Computed values

HSE06+D3 run on BaV6O11 [P63/mmc] finished: spin moment of vanadium = 1.51 μB
vdW-DF-cx run on foordite (tin niobate) finished: volume per atom = 12.9 Å3/atom; vs measured: volume = 12.87 Å³/atom (diffraction)
optB86b-vdW run on SnGa₄Se₇ [Pc] finished: lattice parameter a = 7.631 Å, lattice parameter b = 6.709 Å, length of lattice vector c = 13.112 Å, unit cell parameter beta = 107.02 degrees; vs measured: a = 7.577, b = 6.666, c = 13.023 Å (293 K, X-ray diffraction, on the paper's own axes)
PBE+U run on pyrite-type manganese diselenide [Pa3̄] finished: formation energy from the elements = -0.56 eV/atom; vs measured: formation enthalpy = -180.5 kJ/mol (298 K)
HSE run on spinel Sc₂ZnS₄, with r2SCAN cell and atomic positions finished: calculated lowest direct bandgap = 1.57 eV; vs measured: band gap = 2.1 eV (powder, 300 K, optical)
LDA run on pyrite-type NiS2 [Pa-3] finished: shear modulus of a randomly oriented polycrystal = 53.4 GPa, tensile modulus (isotropic) = 142 GPa, polycrystalline Poisson's ratio ν = 0.328, elastic stiffness coefficient c11 = 196 GPa, elastic stiffness coefficient c12 = 109 GPa, elastic stiffness coefficient c13 = 109 GPa
optB86b-vdW run on CdI2-type hafnium(IV) telluride finished: longitudinal sound speed = 2.66 km s⁻¹, transverse sound velocity = 1.63 km s⁻¹, ΘD = 169 K
vdW-DF-cx run on rock salt titanium(IV) carbide [Fm3̄m] finished: elastic stiffness coefficient c33 = 555 GPa, elastic stiffness coefficient c44 = 171 GPa, elastic stiffness coefficient c66 = 171 GPa; vs measured: C44 = 175 GPa
LDA run on YbVO4 [I41/amd] (remark: without LO-TO splitting) finished: highest Γ-point phonon frequency = 914 cm-1; vs measured: highest zone-centre phonon = 898 cm⁻¹ (Raman)
HSE run on hexagonal Sc3In [P63/mmc] finished: ΘD = 367 K; vs measured: Debye temperature = 343 K (from elastic constants, sound velocity)
HSE run on GaBa₂Se₄ [P2₁/c] finished: lattice parameter a = 13.296 Å, lattice parameter b = 6.476 Å, length of lattice vector c = 20.918 Å, unit cell parameter beta = 104.18 degrees; vs measured: a = 13.239, b = 6.431, c = 20.643 Å (single crystal, single-crystal X-ray diffraction, on the paper's own axes)
HSE06+D3 run on terbium indate [P6₃cm] finished: volume per atom = 13.8 Å3/atom; vs measured: volume = 14.14 Å³/atom (273 K, diffraction)
r2SCAN+D4 run on Mo₄Y₂O₁₅ [P2₁/c] finished: volume per atom = 15.7 Å3/atom; vs measured: volume = 15.79 Å³/atom (293 K, diffraction)
PET-OMATPES (a learned potential that was trained on r2SCAN), at its own relaxed structure and not DFT's run on Heusler MnRu₂Si [Fm3̄m] finished: volume per atom = 12.7 Å3/atom
LDA run on Co3Sn2S2 [R-3m] finished: volume per atom = 14.6 Å3/atom; vs measured: volume = 15.54 Å³/atom (diffraction)
RPBE run on silver pyrovanadate [Pbca] (remark: it relaxed far from the starting structure) finished: formation energy from the elements = -1.28 eV/atom
GGA-PBE run on B1 rubidium bromide finished: TO phonon frequency at Γ = 76.1 cm-1; vs measured: zone-centre TO phonon = 90 cm⁻¹ (far-infrared spectroscopy)
optB86b-vdW run on Cd₂EuP₂ [P3̄m1] finished: formation energy from the elements = -0.65 eV/atom
BEEF-vdW run on copper iron diselenide [P4̄2m] finished: volume per atom = 22.3 Å3/atom; vs measured: CuFeSe2 (P-42c): volume = 21.12 Å³/atom (diffraction)
BEEF-vdW run on K₄GeP₄S₁₂ [C2/c] finished: calculated lowest direct bandgap = 2.16 eV
GGA-PBEsol run on CeTl₂P₂S₇ [P2₁/c] finished: calculated lowest direct bandgap = 0.12 eV
r2SCANh run on caesium triborate [P2₁2₁2₁] finished: lattice parameter a = 6.026 Å, lattice parameter b = 8.463 Å, length of lattice vector c = 9.604 Å; vs measured: a = 6.213, b = 8.521, c = 9.17 Å (diffraction, on the paper's own axes)
PBEsol, harmonic, on the crystal relaxed again in that run on zirconium trisulphide [P2₁/m] finished: frequency of the highest optical mode at Γ with LO–TO splitting = 514 cm-1
AM05 run on zinc-blende HgSe [F-43m] finished: volume per atom = 29.2 Å3/atom; vs measured: volume = 27.98 Å³/atom (diffraction)